Within vdW-DF3-opt2, IRhSe [P6_3mc, hexagonal] is found to have a D_calc of 7.06 g cm⁻³, a decomposition energy ΔEd (compound minus competing phases) of 59 meV/atom and an electronic DOS g(EF) of 0.07 per eV per atom.
Within DFT-r2SCAN, Cu11Sb2V3 [P4mm, tetragonal] is found to have an average volume per atom of 13 A^3/atom.
Within DFT-r2SCAN, BeSiSr [Imma, orthorhombic] is found to have an average volume per atom of 22 A^3/atom.
When F3Rh (R-3c) is measured, the volume is 11.64 Å³/atom (diffraction). F3Rh [R-3c, rhombohedral] was studied in r2SCAN+rVV10, where its average volume per atom equals 11 A^3/atom.
C15 LaOs2 [Fd-3m, cubic] was studied in DFT-r2SCAN, where its heat of formation equals 0.0 eV atom⁻¹.
AsLa3S3 [R3c, rhombohedral] was studied in DD-r2SCANH with spin-orbit coupling, where its calculated bandgap equals 1.6 eV.
Within HSE06 defect energies with mass action, WS2 (dopant: Ta, doping density: 10^20/cm³, growth: 900 °C at anion share 0.6) (remark: an upper limit) is found to have a log10 of the compensating charge density in cm⁻³ of 12.
Within r2SCAN+rVV10, AlF6In [R-3, rhombohedral] is found to have a conduction-band effective mass of 0.61 m_e.
In the lab, O3SeZn (α) shows a density of 3.94 g/cm³. Within DFT-r2SCAN, O3SeZn [Pnma, orthorhombic] is found to have a D_calc of 5.57 g cm⁻³, a decomposition energy ΔEd (compound minus competing phases) of 44 meV/atom and a cohesive energy of 3.65 eV atom⁻¹.
Within DFT-r2SCAN, Li7AlTa2O10 [C2] is found to have a D_calc of 5.51 g cm⁻³, a decomposition energy ΔEd (compound minus competing phases) of 43 meV/atom and a cohesive energy of 5.67 eV atom⁻¹.
Within DFT-r2SCAN, IrPd2Ta [R-3m, rhombohedral] is found to have a heat of formation of -0.5 eV atom⁻¹.
AuBaCsPt [P2_1/m, monoclinic] was studied in DFT-PBE, where its D_calc equals 7.67 g cm⁻³, its decomposition energy ΔEd (compound minus competing phases) equals 57 meV/atom, its cohesive energy equals 3.31 eV atom⁻¹ and its electronic DOS g(EF) equals 0.28 per eV per atom.
SiO2: α-quartz with 1 Al, 1 N and 1 H added, and 2 O and 1 Si removed, in charge state +2, structure 5cc724 was studied in our DFT code (PBEsol), where its E_rel (start = 0) equals -1.72 eV.
InSe: monolayer InSe with 3 S added and 1 Se removed, structure 3a5b7c was studied in our DFT code (PBEsol), where its E_rel (start = 0) equals 0.00 eV.
CuF6Nb [P-31c, trigonal] was studied in r2SCAN, with faces that a learned potential relaxed and DFT didn't, where its formation energy of a 5 nm nanoparticle from MLIP-relaxed slabs (no DFT relaxation) equals -2.805 eV atom⁻¹.
Within our DFT code (r2SCAN), SnS (dopant: Na, doping density: 10^18.75/cm³, growth: 520 °C at anion share 1) (remark: in holes, at the solubility limit) is found to have a base-10 logarithm of the doping limit per cm³ of 20.51.
ZrSnO4 [Cmmm] was studied in DFT-r2SCAN, where its net magnetic moment μ equals 0.0 μB per atom.
Within r2SCAN+rVV10, CsMgP2Pt5 [P4/mmm, tetragonal] is found to have a net magnetic moment μ of 0.0 μB per atom.
Within VASP (PBE), carbon in Al4Ga32N36 is found to have a transition level referenced to the VBM of 0.4737 eV, a classical barrier for hole capture of 0.104 eV, a DLTS peak temperature Tm of 208 K and a PL emission energy of 2.86 eV.
Within DFT-r2SCAN, LuRbS2 [R-3m, rhombohedral] is found to have a D_calc of 5.13 g cm⁻³, a decomposition energy ΔEd (compound minus competing phases) of -198 meV/atom and a cohesive energy of 4.83 eV atom⁻¹.
Within our DFT code (PBEsol), Si: the Si(001) surface with 1 Cl, 1 Ge and 3 Si added, structure c5bc70 is found to have an E_rel (start = 0) of -1.55 eV.
Within r2SCAN+rVV10, BaCd2I6 [Cmmm] is found to have a D_calc of 4.71 g cm⁻³ and a cohesive energy of 2.57 eV atom⁻¹.
Within the learned potential PET-MAD, at its own relaxed structure and not DFT's, BiLi2NbO6 [R3, rhombohedral] is found to have a MLIP-relaxed volume of 11.71 A^3/atom, a formation energy from a machine learning potential at its own optimized geometries of -1.986 eV atom⁻¹ and an energy relative to competing phases from a machine-learning potential at its own optimized geometries of 104 meV/atom.
Within DFT-r2SCAN, CuGaCl4 [P-42c] is found to have an average volume per atom of 54 A^3/atom.